CdLi₂SiTe₄ in I4̄
functional: r²SCAN
volume: 31 Å³/atom

AsClCu₂ in P6̄m2, at p = 2 GPa
functional: PBE+D3(BJ)
volume: 19 Å³/atom

NbO₈Ti₂Zr in C222
functional: PET-OMat-S (machine-learned potential)
volume: 13 Å³/atom

Cr3Pt in P63/mmc
functional: rVV10
volume: 13 Å³/atom
measured: Cr3Pt (Pm-3n): volume 13.08 Å³/atom (diffraction)

ordered W₀.₇₅Mo₀.₂₅S₂ in Imm2
functional: PET-MAD-S 1.6+D3(BJ) (machine-learned potential)
volume: 18 Å³/atom

Tl2Ge2Br3I3 in Cm
functional: PET-OMat-S (machine-learned potential)
volume: 44 Å³/atom

In3Ga5N4As4 in P3m1, -0.75% uniaxial strain along [1-100]
functional: PBE
volume: 19 Å³/atom

B1 tantalum carbide, +2% axial strain in the [111] direction
functional: MS2
volume: 11 Å³/atom
measured: unstrained TaC (Fm-3m): volume 11.04 Å³/atom (diffraction)

ordered Si₀.₅Ge₀.₂₅Sn₀.₂₅ in P4̄m2
functional: vdW-DF-cx
volume: 25 Å³/atom

HfNbO₆Pb₂ in P4/mmm
functional: PBE
volume: 14 Å³/atom

NbS₄Sc in P6̄m2
functional: PBE+D3(BJ)
volume: 19 Å³/atom

ordered Ge₀.₅Si₀.₅O₂ in Pc, +1.5% (001) biaxial strain
functional: LDA
volume: 15 Å³/atom